Calculated properties

We ran r²SCAN+rVV10 on a 2D slab of Pt$_{3}$V$_{2}$Se$_{5}$Te$_{5}$ in Cm (1L) and found that its density of states within about 0.2 eV of the Fermi level is 0.238 states/eV per atom, its spin polarisation near the Fermi level is 20.91 % and its largest spin moment on one atom is 1.390 μB.
We ran DFT (LDA) on the (0001) face of HfGe$_{2}$ in P6$_{2}$22 (7.0 Å thick film) (remark: doubtful) and found that its density of states within about 0.2 eV of the Fermi level is 0.693 states/eV per atom.
When AlO in I4/mmm is calculated with DFT-HSE06, the computed band gap is 3.70 eV.
When the (11$\bar{2}$0) face of TiZrAs$_{2}$ in R3m (5.5 Å thick film) is calculated with DFT-r2SCAN, the work function is 4.20 eV.
We ran BLYP on the neutral cadmium vacancy (VCd) (site 3 of 3) in Cd$_{3}$MgS$_{3}$Se in P3m1 (32-atom supercell, referenced to the pure elements) (remark: doubtful: it includes the strain energy of another functional's geometry) and found that its formation energy is 2.83 eV.
When the (001) face of ZnTl$_{2}$F$_{4}$ in I4/mmm (20.7 Å thick film) is calculated with WC, the ionization potential is 5.90 eV.
We ran WC on the (10$\bar{1}$1) face of Y$_{2}$Se$_{3}$ in R$\bar{3}$c (11.7 Å thick film) (remark: doubtful: it includes the strain energy of another functional's geometry) and found that its surface energy is 0.83 J/m².
We ran DFT-PBEsol on a substitutional gallium impurity at the manganese site (GaMn) in SnMnTl$_{2}$Cl$_{6}$ in R$\bar{3}$ (on 1 of 4 sublattice sites) (remark: not the ground state; doubtful: the moment doesn't fit the electron count, so bands are partly filled on this k-mesh) and found that its net spin moment of the cell is 15 μB and its largest spin moment on one atom is 4.375 μB.
We ran TM on substitutional cadmium on the gallium site in gold copper gallium telluride (AuCu2GaTe4) in I-42m, tetragonal (on 1 of 4 sublattice sites) (remark: doubtful: it includes the strain energy of another functional's geometry) and found that its substitution energy is 0.62 eV.
We ran vdW-DF2 on Zn$_{2}$Ag$_{2}$La$_{3}$Sr in Cm (remark: doubtful: it includes the strain energy of another functional's geometry) and found that its energy of mixing from Sr2AgZn and La2AgZn in the Amm2 structure is 7.326 meV/atom.
When a 2D slab of Ga$_{5}$InTe$_{3}$Se$_{3}$ in Cm (1L) is calculated with HSE06+D3 (remark: doubtful), the ionization potential is 5.67 eV.
We ran DFT (LDA) on Ta substituting for Zr in Zr4NiCu in I422 (1 in 16) and found that its density of states within about 0.4 eV of the Fermi level is 1.191 states/eV per atom.
We ran DFT-r2SCAN on the (101) surface of Sc3RuPd2 in P4/mmm (9.2 Å film) and found that its surface energy is 1.93 J/m².
When Ni$_{2}$PdCoFe$_{2}$ in C2/m is calculated with MACE-MPA-0 (machine-learned potential), the volume is 12.2 Å³ per atom.
We ran DFT-PBEsol on CuAuNi$_{2}$ in I$\bar{4}$m2 and found that its lattice constant a is 3.668 Å, its lattice constant c is 7.296 Å, its density is 12.79 g/cm³, its mean distance to the nearest neighbour is 2.587 Å and its shortest distance between two atoms is 2.587 Å.
When Al$_{3}$Ir$_{6}$Y$_{2}$B in P$\bar{6}$m2 is calculated with rSCAN (remark: doubtful: it includes the strain energy of another functional's geometry), the energy of mixing from YIr3B2 and YIr3Al2 in the P6/mmm structure is 65.59 meV/atom.
We ran DFT-PBEsol on Bi$_{2}$CdZn$_{3}$Na$_{2}$K$_{2}$Sb$_{2}$ in Cm and found that its volume is 28.7 Å³ per atom.
We ran DFT-PBEsol on a substitutional phosphorus impurity at the sulfur site (PS) (site 2 of 5) in a sheet of Sn$_{4}$ZrS$_{10}$ (on 1 of 20 sublattice sites) (remark: doubtful) and found that its net spin moment of the cell is 0.333 μB and its largest spin moment on one atom is 0.131 μB.
We ran DFT-HSE06 on a neutral manganese antisite on the phosphorus site (Mn$_{P}$) in VMnP$_{2}$O$_{8}$F$_{2}$ in P$\bar{1}$ (28-atom supercell) and found that its computed widest gap near the Fermi level is 2.182 eV, its computed gap between filled and empty levels is 2.182 eV, its net spin moment of the cell is 10 μB and its largest spin moment on one atom is 3.500 μB.
We ran MACE-MPA-0 (machine-learned potential) on AuV$_{5}$ in Cmmm and found that its bulk modulus is 165 GPa.
We ran DFT-PBEsol on a substitutional yttrium impurity at the silver site (YAg) in L12 InAg$_{3}$ (on 1 of 24 sublattice sites) and found that its density of states within about 0.4 eV of the Fermi level is 0.326 states/eV per atom.
We ran DFT-HSE06 on the (010) face of Sn$_{2}$In$_{2}$Cu in C2/c (11.5 Å thick film) and found that its work function is 3.97 eV.
Experiment gives Fe3Si (Fm-3m) an ordered moment of 1.35 μB (DO3 ordered, for Fe, polarized neutron diffraction). We ran r²SCAN+rVV10 on Fe3Si in Fm-3m and found that its density of states within about 0.4 eV of the Fermi level is 0.724 states/eV per atom, its spin polarisation near the Fermi level is -40.33 % and its largest spin moment on one atom is 2.650 μB.
We ran DFT-PBEsol on Sn$_{2}$Hg$_{2}$AgCu$_{3}$Te$_{8}$ in C2 and found that its volume is 30.3 Å³ per atom.